Within r2SCAN, CoPd3 in P63/mmc (on the lattice of CoNi3) is found to have a DOS within ~0.2 eV of EF of 0.888 states/eV per atom, a spin polarisation in the vicinity of the Fermi level of -72.00 % and a largest local spin magnetic moment μ_spin of 2.001 μB. In the lab, unstrained CoPd3 (alloy, Fm-3m) shows an ordered moment of 2 μB (for Co, neutron diffuse scattering). Within PBEsol, NbTiO4 in No. 65 ((100) in-plane biaxial strain of -3%, no out-of-plane cell relaxation) is found to have a DOS within ~0.2 eV of EF of 0.487 states/eV per atom, an E(ε) − E(0) of 42.34 meV atom⁻¹ and a ⟨σ∥⟩ (tension positive) of -22.16 GPa. Within revPBE, WSbCl in P-6m2 is found to have a DOS within ~0.2 eV of EF of 0.742 states/eV per atom. BiAu2 in No. 194 (under 1.5 GPa) was studied in PBE+D3, where its DOS within ~0.2 eV of EF equals 0.366 states/eV per atom. Within LDA, NbTa4C5 in No. 12 is found to have a DOS within ~0.2 eV of EF of 0.323 states/eV per atom. TaNb2TiC4 in No. 10 (ε = +4.5% along [100], all other strain components zero) was studied in r2SCAN, where its DOS within ~0.2 eV of EF equals 0.346 states/eV per atom, its E(ε) − E(0) equals 36.62 meV atom⁻¹ and its uniaxial tensile stress (negative in compression) equals 22.92 GPa. Within optB88-vdW, GeSc2Te4 in R3m is found to have a DOS within ~0.2 eV of EF of 0.176 states/eV per atom. Ti2LaCaO6 in No. 225 was studied in revPBE, where its DOS within ~0.2 eV of EF equals 0.276 states/eV per atom. AlGa in No. 166 (biaxial ε∥ = -1.5%, (10-10) plane) was studied in LDA, where its DOS within ~0.2 eV of EF equals 0.373 states/eV per atom and its ⟨σ∥⟩ (tension positive) equals -0.659 GPa. FeB-type HfSi (biaxial ε∥ = -3%, (001) plane) was studied in PBEsol, where its DOS within ~0.2 eV of EF equals 0.252 states/eV per atom. Ni2AsBr in No. 187 (at the lattice parameters of Ni2PBr) was studied in PBE, where its DOS within ~0.2 eV of EF equals 0.819 states/eV per atom and its average Fermi velocity equals 2.739 10⁵ m/s. AlTi6Sb in No. 187 (under 7.5 GPa) was studied in PBEsol, where its DOS within ~0.2 eV of EF equals 0.990 states/eV per atom.